Simulation summary

Calculations on alpha-Si3N4 [P31c] with r²SCAN+D4 (remark: without LO-TO splitting) yield an ω_max(Γ) of 1044 cm^-1. Measurements on it find a highest zone-centre phonon of 1034 cm⁻¹ (powder, Raman spectroscopy at room temperature).

Calculations on Hf3ZrO8 [I-42m] (-2% uniaxial strain along [001]) with PBEsol (remark: doubtful) yield a hole effective mass mh* harmonically averaged over directions of 1.931 m_e.